Calculations on Fe₂Pt₃PdNi₂ intermetallic [#25] with DFT-LDA yield a magnetic moment per atom of 1.1 Bohr magnetons per atom. With DFT (PBE), we obtain for MnCoNi2 [Pmmm] (remark: not the ground state) a magnetic moment per atom of 1.5 Bohr magnetons per atom. With DFT (PBEsol), we obtain for spinel HgCr₂S₄ (-2% uniaxial strain along [001]) a magnetic moment per atom of 0.9 Bohr magnetons per atom. In the lab, unstrained HgCr2S4 (Fd-3m) shows a saturation moment per atom of 0.8571 μB (2 K, SQUID magnetometry). With DFT (PBE), we obtain for La₃MnBi₅ intermetallic [#193] a magnetic moment per atom of 0.4 Bohr magnetons per atom. With DFT (PBEsol), we obtain for Ni3Pd [Fm-3m] (at 2.5 GPa) a magnetic moment per atom of 0.5 Bohr magnetons per atom. As measured, Ni0.75Pd0.25 (alloy, Fm-3m) at ambient pressure has a saturation moment per atom of 0.59 μB. Calculations on the ruthenium manganese nitride RuMn₃N [#5] with DFT (PBE) (remark: not the ground state; doubtful) yield a magnetic moment per atom of 0.7 Bohr magnetons per atom. Calculations on the vanadium platinum silicide VPtSi [#216] with DFT (PBE) yield a magnetic moment per atom of 0.3 Bohr magnetons per atom. Calculations on C14 ScFe₂ [#194] (spins ferromagnetic) with WC yield a magnetic moment per atom of 0.8 Bohr magnetons per atom. Measurements on ScFe2 (P63/mmc) find a net moment of 0.773 μB/atom (at 4 K, from magnetisation isotherms, on a powder). Calculations on a 2D sheet of titanium bromide TiBr₃ (-0.75% biaxial strain in its plane) with MS2 yield a magnetic moment per atom of 0.2 Bohr magnetons per atom. Calculations on the iron germanide Fe₃Ge [#221] (-1% uniaxial strain along [110]) with DFT (PBE) yield a magnetic moment per atom of 1.6 Bohr magnetons per atom. In experiments on unstrained Fe3Ge (cubic L1_2 (ε1), Pm-3m), the saturation moment per atom is 1.65 μB (0 K). With DFT (r2SCAN), we obtain for the indium chromium vanadium oxide InCr₂VO₈ [#12] a magnetic moment per atom of 0.2 Bohr magnetons per atom. Calculations on the calcium iron oxide CaFe₂O₄ [#63] (+1% uniaxial strain along [001]) with DFT (PBEsol) yield a magnetic moment per atom of 1.1 Bohr magnetons per atom. With PW91, we obtain for BaSrMgReO6 [F-43m] (-1.5% uniaxial strain along [001]) a magnetic moment per atom of 0.1 Bohr magnetons per atom. With DFT (PBE), we obtain for Gd2O2S [P-3m1] (on the lattice of Lu2O2S) a magnetic moment per atom of 2.8 Bohr magnetons per atom. Calculations on the rubidium vanadium oxide RbVO₂ [#123] with DFT (PBEsol) yield a magnetic moment per atom of 0.5 Bohr magnetons per atom. Calculations on Eu2Pd4Bi5 [P21/m] with PBE+U yield a magnetic moment per atom of 1.3 Bohr magnetons per atom. With DFT (PBE), we obtain for Fe₂Ni₃ intermetallic [#164] (-1.5% biaxial strain in the (0001) plane) a magnetic moment per atom of 1.4 Bohr magnetons per atom. When unstrained Fe0.4Ni0.6 (alloy, Fm-3m) is measured, the saturation moment per atom is 1.5 μB (magnetisation). Calculations on SrCoB3O7 [Cmme] with DFT (r2SCAN) yield a magnetic moment per atom of 0.0 Bohr magnetons per atom. With DFT (r2SCAN), we obtain for Ba3CoIrO6 [C2/c] a magnetic moment per atom of 0.4 Bohr magnetons per atom. Calculations on fcc Ni with DFT-LDA yield a magnetic moment per atom of 0.6 Bohr magnetons per atom. In the lab, it shows a saturation moment per atom of 0.6 μB (bulk). With WC, we obtain for the magnesium titanium manganese oxide Mg₂TiMnO₆ [#123] (remark: not the ground state) a magnetic moment per atom of 0.3 Bohr magnetons per atom. Calculations on PdFe [Pm-3m] (at 7.5 GPa) with DFT (PBE) yield a magnetic moment per atom of 1.7 Bohr magnetons per atom. In the lab, PdFe (disordered fcc, Fm-3m) at ambient pressure shows a saturation moment per atom of 1.5 μB (298 K, atomically disordered). Calculations on the lutetium manganese iron germanide LuMn₂Fe₂Ge₂ [#18] with DFT (PBE) yield a magnetic moment per atom of 0.0 Bohr magnetons per atom. With DFT (PBE), we obtain for CoPtPdNi intermetallic [#6] (-1% biaxial strain in the (001) plane) a magnetic moment per atom of 0.8 Bohr magnetons per atom. With DFT (PBE), we obtain for FeCoPd₂ intermetallic [#216] (on the lattice of FeCoNi2) a magnetic moment per atom of 1.2 Bohr magnetons per atom. With DFT (PBEsol), we obtain for TiCo₂ intermetallic [#194] a magnetic moment per atom of 0.3 Bohr magnetons per atom. With DFT (PBEsol), we obtain for Fe₃Ga₃N₄Cl₄ [#44] (+0.8% biaxial strain in the (001) plane) a magnetic moment per atom of 0.8 Bohr magnetons per atom. With vdW-DF-cx, we obtain for CoCu intermetallic [#65] (at 20 GPa) a magnetic moment per atom of 0.7 Bohr magnetons per atom. With DFT (PBE), we obtain for CoNiCu intermetallic [#44] (+3.6% shear strain between [010] and [100]) a magnetic moment per atom of 0.8 Bohr magnetons per atom. Calculations on the titanium vanadium oxide TiVO₄ [#119] with DFT-LDA yield a magnetic moment per atom of 0.1 Bohr magnetons per atom. With DFT (PBE), we obtain for L11 NiCu [#166] (remark: doubtful) a magnetic moment per atom of 0.1 Bohr magnetons per atom. With RPBE, we obtain for L10 NiPt (spins alternating (100) planes) (remark: doubtful: the cell isn't fully relaxed) a magnetic moment per atom of 0.0 Bohr magnetons per atom. In the lab, Ni0.5Pt0.5 (alloy, Fm-3m) shows a saturation moment per atom of 0.22 μB (average moment per atom).